At the HISS level, CuAu-ordered silver indium diselenide [P-4m2] shows a calculated lowest direct bandgap of 1.190 eV and a reciprocal of the direction-averaged inverse hole effective mass of 0.284 m0. In the lab, AgInSe2 (I-42d) shows a band gap of 1.18 eV.

At the r2SCAN+rVV10 level, lanthanum oxyselenide (La2O2Se) [I4/mmm] (biaxially strained by -1% in the (001) plane) shows a calculated lowest direct bandgap of 2.969 eV.

At the DFT-HSE06 level, ordered In0.75Al0.25P0.5As0.5 [Amm2] (under uniaxial strain of +1.5% in the [001] direction) shows a calculated lowest direct bandgap of 1.224 eV, an energy relative to the unstrained structure of 1.167 meV/atom and a uniaxial stress (tension positive) of 0.991 GPa.

According to rVV10, cinnabar-type HgSe [P3221] (-1.5% biaxial strain in the (11-20) plane) has a calculated lowest direct bandgap of 0.619 eV. As measured, unstrained HgSe (F-43m) has a band gap of 0.0 eV (zero-gap material).

According to DFT-r2SCAN, BeHgS2 [Cm] (biaxially strained by +1.5% in the (001) plane) has a calculated lowest direct bandgap of 1.491 eV.

At the r2SCAN+D3(BJ) level, Y2SeH4 [R-3m] shows a calculated lowest direct bandgap of 1.794 eV.

At the SCAN level, ordered AuScSe0.5S1.5 [Cm] shows a calculated lowest direct bandgap of 1.698 eV.

According to DFT-PBEsol, Ba2AlTaO6 [P4/mmm] has a calculated lowest direct bandgap of 1.333 eV.

According to AM05, ScPb2TaO6 [Amm2] has a calculated lowest direct bandgap of 2.674 eV.

According to M05-2X, Cu2CdSiS4 [Pmn21] (under uniaxial strain of +0.75% in the [010] direction) has a calculated lowest direct bandgap of 5.055 eV. Measurements on unstrained Cu2CdSiS4 (orthorhombic, Pmn21) find a band gap of 2.45 eV.

At the DFT-HSE06 level, AcCuOTe [P4/nmm] (+1% biaxial strain in the (001) plane) shows a calculated lowest direct bandgap of 2.155 eV.

At the HSE06+D3(BJ) level, InGa2Te2Se [Cm] shows a calculated lowest direct bandgap of 1.772 eV.

At the DFT-HSE06 level, boron nitride (BN) [Fmm2] ([001]–[010] shear strain: +5.4%) shows a calculated lowest direct bandgap of 5.947 eV. Experiment gives BN (hexagonal (h-BN), P63/mmc) a smallest direct gap of 6.4 eV (film, 300 K, photocurrent spectroscopy).

At the HISS+SOC level, HfSe2Cl2 [P-1] shows a calculated lowest direct bandgap of 2.708 eV.

At the M06-SX level, ScGaAlN3 [P3m1] (under uniaxial strain of -0.5% in the [1-100] direction) shows a calculated lowest direct bandgap of 3.611 eV.

At the DFT-HSE06 level, K3BO3 [P63/m] (constrained to the Tl3BO3 lattice) shows a calculated lowest direct bandgap of 2.361 eV.